First-principles data

Crystal, Space group, Method, Remark, Mean atomic volume [Å³ per atom], observed
defect chalcopyrite CdAl2S4, I-4, vdW-DF3-opt2, -, 22, volume = 22.82 Å³/atom (diffraction)
Sc3Cu3SeS5, P31m, SOGGA, doubtful: it relaxed to a cell whose proportions differ from the given one's by over 8%, 20, -
Na2LiRbSeS, Imm2, r²SCAN, -, 27, -
PtMn3As, P-4m2, GGA-PBEsol, -, 18, -
MgZr2Ga, P4/mmm, SG4, -, 19, -
Al5N2P2Sb, R3m, optB88-vdW, -, 18, -
Sn2PdAg, P4/mmm, PET-MAD-S 1.6 (machine-learned potential), -, 20, -
rocksalt YAs, -, LDA, -, 23, volume = 24.21 Å³/atom (diffraction)
AlIn2ScN4, Cmmm, LDA, -, 11, -
alpha-Li2O, -, rigid-ion Morse (force field), -, 8, volume = 8.22 Å³/atom (diffraction)
BeZnSi2Bi4, I-4, r²SCAN, -, 29, -
Ga3In2As4Sb, R3m, HSE, -, 26, -